DFT results

[PBEsol] SnSi2 (I41/amd), -2.25% biaxial strain in the (001) plane: frequency of the lowest Γ-point optical mode (negative values denote imaginary frequencies) = 62.90 cm-1, directionally averaged lattice thermal conductivity κL at 300 K = 36.30 W/(m K), phonon thermal conductivity perpendicular to the c-axis at 300 K = 40.37 W/(m K), lattice thermal conductivity κL along c at 300 K = 28.16 W/(m K), lattice thermal conductivity (κxx + κyy + κzz)/3 at 300 K with one isotope per element = 40.31 W/(m K)
[r²SCAN] AlGa2Ge (P4/mmm): N(E) within ~0.2 eV of EF = 0.355 states/eV per atom, intraband plasma frequency ωp (isotropic average) = 11.50 eV, basal-plane Drude plasma energy ħω_p = 11.14 eV, intraband plasma energy for polarisation parallel to the c axis = 12.19 eV, direction-averaged resistivity scaling figure of merit (ρ0λ) = 6.008 10⁻¹⁶ Ω m², product of resistivity and electron mean free path in the ab plane = 6.360 10⁻¹⁶ Ω m²
[LDA] RbAuC2 (P42/mmc) (remark: doubtful: it relaxed to a cell whose proportions differ from the given one's by over 8%): Γ-point frequency of the computational cell's topmost phonon branch = 2028 cm-1
[HSE06] Co3PtN (Pm-3m): magnetization M = 1.2 μB per atom
[r²SCAN] Ba2FeGa (R3m): N(E) within ~0.4 eV of EF = 0.946 states/eV per atom, maximum local spin moment = 3.036 μB
[PBEsol] double perovskite K2LiScF6: calculated direct band gap = 6.947 eV
[PBEsol] LaCuAs (P63/mmc): N(E) within ~0.2 eV of EF = 0.800 states/eV per atom, modulus of rigidity (Hill average) = 59.88 GPa, Young's modulus (Voigt–Reuss–Hill average) = 148.9 GPa, elastic tensor component C11 = 193.8 GPa, elastic tensor component C12 = 67.88 GPa, elastic tensor component C13 = 56.37 GPa
[AM05] CsLiSeO4 (F-43m): average volume per atom = 20 Å³ per atom
[HSE06] AlGa2PAs2 (I-4m2): calculated energy gap = 2.1 eV
[PBEsol] Ti2ZnN MAX phase, +2.4% uniaxial strain along [1-100] (remark: without LO-TO splitting): highest-frequency Γ mode without LO–TO splitting = 634 cm-1
[PBEsol] chalcopyrite silver indium selenide (I-42d) (remark: without LO-TO splitting): highest-frequency Γ mode without LO–TO splitting = 203 cm-1 [lab value: highest zone-centre phonon 219 cm⁻¹ (single crystal, polarised far-infrared reflectivity at room temperature)]
[HSE06] RuPt5 (Cmmm): average volume per atom = 15 Å³ per atom
[PBEsol] In6WO12 (R-3), -3.6% uniaxial strain along [0001], other dimensions held: calculated direct band gap = 2.341 eV
[LDA] KCdSb (P4/nmm): ΔEf = -0.4 eV per atom
[PET-MAD-S 1.6 (machine-learned potential)] In2GaAl2Sb5 (R3m): frequency of the lowest Γ-point optical mode (negative values denote imaginary frequencies) = 28.11 cm-1, directionally averaged lattice thermal conductivity κL at 300 K = 13.71 W/(m K), phonon thermal conductivity perpendicular to the c-axis at 300 K = 15.90 W/(m K), lattice thermal conductivity κL along c at 300 K = 9.324 W/(m K), lattice thermal conductivity (κxx + κyy + κzz)/3 at 300 K with one isotope per element = 13.86 W/(m K)
[PBEsol] Sn2Ge3Se2Te3 (Cm): cell length a = 13.28 Å, lattice parameter b = 5.964 Å, c lattice constant = 9.433 Å, ρ_calc = 6.212 g/cm3, mean nearest-neighbour distance = 2.754 Å, conventional unit cell angle β = 134.5 deg